Calculated properties

DFT-PBE gives intermetallic LaNiAg (P-62m) (remark: without LO-TO splitting) a highest zone-center phonon of 192 cm⁻¹.
PBE+D3(BJ) predicts that ZrSSe (P-6m2) (remark: without LO-TO splitting) has a highest zone-center phonon of 355 cm⁻¹.
DFT-r2SCAN gives NbHfO4 (niobium hafnium oxide) (Cmmm) (remark: without LO-TO splitting) a highest zone-center phonon of 774 cm⁻¹.
PBE+D3(BJ) gives intermetallic SnAl2 (P-3m1) (remark: without LO-TO splitting) a highest zone-center phonon of 293 cm⁻¹.
DFT-PBE gives NaLuS2 (R-3m) (+3.6% shear strain between [1-100] and [11-20]) (remark: without LO-TO splitting) a highest zone-center phonon of 279 cm⁻¹.
As measured, SiSe2 (bulk chain structure of edge-sharing tetrahedra, Ibam) has a highest zone-centre phonon of 515 cm⁻¹ (Raman). PET-OMat-S+D3(BJ) (machine-learned potential) predicts that SiSe2 (P3121) (remark: without LO-TO splitting) has a highest zone-center phonon of 432 cm⁻¹.
DFT-PBEsol predicts that MoVC2 (molybdenum vanadium carbide) (R-3m) (remark: without LO-TO splitting) has a highest zone-center phonon of 713 cm⁻¹.
rVV10 gives hexagonal GeSb4Te7 (P-3m1) (-2.4% biaxial strain in the (0001) plane) (remark: without LO-TO splitting) a highest zone-center phonon of 167 cm⁻¹.
DFT-r2SCAN gives WTiC2 (tungsten titanium carbide) (P-6m2) (remark: without LO-TO splitting) a highest zone-center phonon of 728 cm⁻¹.
MACE-MPA-0 (machine-learned potential) predicts that Mg2ScNbO6 (magnesium scandium niobium oxide) (P4/mmm) (remark: without LO-TO splitting) has a highest zone-center phonon of 796 cm⁻¹.
DFT-PBE gives AgCuCl2 (silver copper chloride) (P3m1) (P = 2 GPa) (remark: without LO-TO splitting) a highest zone-center phonon of 263 cm⁻¹.
DFT-PBE predicts that a sheet of stannic sulfide (strained +1.5% along both in-plane axes) (remark: without LO-TO splitting) has a highest zone-center phonon of 335 cm⁻¹.
DFT-PBEsol predicts that InGaSb2 (indium gallium antimonide) (P3m1) (under biaxial strain of +2% in the (0001) plane, other dimensions fixed) (remark: without LO-TO splitting) has a highest zone-center phonon of 199 cm⁻¹.
Experiment gives unstrained AgBr (Fm-3m) a highest zone-centre phonon of 79 cm⁻¹ (290 K, far-infrared reflection). DFT-PBE gives silver monobromide (Fm-3m) (keeping the AgCl lattice) (remark: without LO-TO splitting) a highest zone-center phonon of 112 cm⁻¹.
Experiment gives unstrained InAs (F-43m) a highest zone-centre phonon of 215 cm⁻¹ (polycrystal, far-infrared reflectivity). PET-OMat-S+D3(BJ) (machine-learned potential) predicts that ZB indium monoarsenide (uniaxial [111] strain of +1.5%, laterally clamped) (remark: without LO-TO splitting) has a highest zone-center phonon of 205 cm⁻¹.
PET-OMat-S (machine-learned potential) predicts that intermetallic Mn3CuZn4 (Cmmm) (remark: without LO-TO splitting) has a highest zone-center phonon of 246 cm⁻¹.
PET-OMat-S (machine-learned potential) predicts that La2ZnVO6 (lanthanum zinc vanadium oxide) (P4/mmm) (remark: without LO-TO splitting) has a highest zone-center phonon of 708 cm⁻¹.
In the lab, unstrained GaP (F-43m) shows a highest zone-centre phonon of 366 cm⁻¹ (300 K, infrared reflectivity). DFT (LDA) gives zinc blende gallium monophosphide (F-43m) (uniaxial strain ε = +1% along [110]) (remark: without LO-TO splitting) a highest zone-center phonon of 368 cm⁻¹.
PET-OMat-S (machine-learned potential) gives intermetallic TiTaNb2Ni8 (R3m) (remark: without LO-TO splitting) a highest zone-center phonon of 389 cm⁻¹.
In the lab, PbS (Fm-3m) shows a highest zone-centre phonon of 65.04 cm⁻¹ (300 K, zone-centre TO phonon). DFT-r2SCAN predicts that galena (lead monosulfide) (Fm-3m) (remark: without LO-TO splitting) has a highest zone-center phonon of 47 cm⁻¹.
rev-vdW-DF2 gives WMoSe4 (tungsten molybdenum selenide) (P-6m2) (remark: without LO-TO splitting) a highest zone-center phonon of 344 cm⁻¹.
DFT-PBEsol predicts that a sheet of iridium(IV) oxide (strained +2% along both in-plane axes) (remark: without LO-TO splitting) has a highest zone-center phonon of 536 cm⁻¹.
PET-MAD-S 1.6 (machine-learned potential) predicts that cubic BaMoO3 (P = 2 GPa) (remark: without LO-TO splitting) has a highest zone-center phonon of 533 cm⁻¹.
vdW-DF2 gives tetragonal titanium(II) hydride ((001) in-plane biaxial strain of +1.6%) (remark: without LO-TO splitting) a highest zone-center phonon of 1357 cm⁻¹.